Simulation summary

ordered In$_{0.5}$Ga$_{0.5}$N (space group P$\bar{4}$m2) (-0.5% equibiaxial strain in (001)) was studied in GFN1-xTB (tight binding) (remark: without LO-TO splitting), where its highest zone-center phonon equals 440 cm-1.

An isolated sheet of tungsten(IV) sulfide (+0.5% in-plane uniaxial strain perpendicular to the shortest lattice vector) was studied in GFN1-xTB (tight binding) (remark: without LO-TO splitting), where its highest zone-center phonon equals 449 cm-1.

Nb$_{4}$CO$_{3}$ (space group Pmmm) was studied in SevenNet-0 (machine-learned potential) (remark: without LO-TO splitting), where its highest zone-center phonon equals 766 cm-1.

InBPSb (space group P3m1) was studied in PET-OMat-S (machine-learned potential) (remark: without LO-TO splitting), where its highest zone-center phonon equals 757 cm-1.

indium metal (space group I4$_{1}$/amd) was studied in vdW-DF-cx (remark: without LO-TO splitting), where its highest zone-center phonon equals 118 cm-1.

Within GFN1-xTB (tight binding), ordered Ge$_{0.25}$Si$_{0.75}$ (space group P$\bar{6}$m2) (+0.75% equibiaxial strain in (11$\bar{2}$0)) (remark: without LO-TO splitting) is found to have a highest zone-center phonon of 436 cm-1. Experimentally, Ge0.25Si0.75 (diamond-type random alloy, Fd-3m) has a highest zone-centre phonon of 502 cm⁻¹ (film, 300 K, Raman scattering).

Within rev-vdW-DF2, SSeI$_{4}$ (space group Cmmm) (external pressure of 2 GPa) (remark: without LO-TO splitting) is found to have a highest zone-center phonon of 275 cm-1.

wurtzite aluminium nitride (space group P6$_{3}$mc) (biaxially strained by +1.5% in the (0001) plane, cell otherwise fixed) was studied in r²SCAN+D3(BJ) (remark: without LO-TO splitting), where its highest zone-center phonon equals 727 cm-1. Experimentally, AlN (F-43m) has a highest zone-centre phonon of 646 cm⁻¹ (film, infrared spectroscopic ellipsometry).

Within DFT-PBE, CsCl-type NaBr (space group Pm-3m) (remark: without LO-TO splitting) is found to have a highest zone-center phonon of 57 cm-1. In experiments on NaBr (Fm-3m), the highest zone-centre phonon is 135 cm⁻¹ (film, far-infrared transmission).

Within PET-OMat-S (machine-learned potential), Ru6GeSn (space group R-3m) (remark: without LO-TO splitting) is found to have a highest zone-center phonon of 287 cm-1.

Within MACE-MPA-0 (machine-learned potential), Sn4SeSTe2 (space group P2/m, monoclinic) (remark: without LO-TO splitting) is found to have a highest zone-center phonon of 142 cm-1.

Within PET-OMat-S (machine-learned potential), Ga$_{2}$InAs$_{2}$Sb (space group I$\bar{4}$m2) (under +1.2% shear between [110] and [001]) (remark: without LO-TO splitting) is found to have a highest zone-center phonon of 226 cm-1.

An isolated sheet of ReSSe was studied in SevenNet-0 (machine-learned potential) (remark: without LO-TO splitting), where its highest zone-center phonon equals 408 cm-1.

Within PBE+D3(BJ), ordered Mg$_{0.75}$Zn$_{0.25}$O (space group Pm$\bar{3}$m) (under +1.2% shear between [001] and [110]) (remark: without LO-TO splitting) is found to have a highest zone-center phonon of 524 cm-1.

Within PET-OMAD-S (machine-learned potential), LuH$_{2}$Cl (space group P6/mmm) (remark: without LO-TO splitting) is found to have a highest zone-center phonon of 1317 cm-1.

SnHgSr$_{4}$S$_{6}$ (space group P$\bar{3}$m1) was studied in PET-OMat-S (machine-learned potential) (remark: without LO-TO splitting), where its highest zone-center phonon equals 256 cm-1.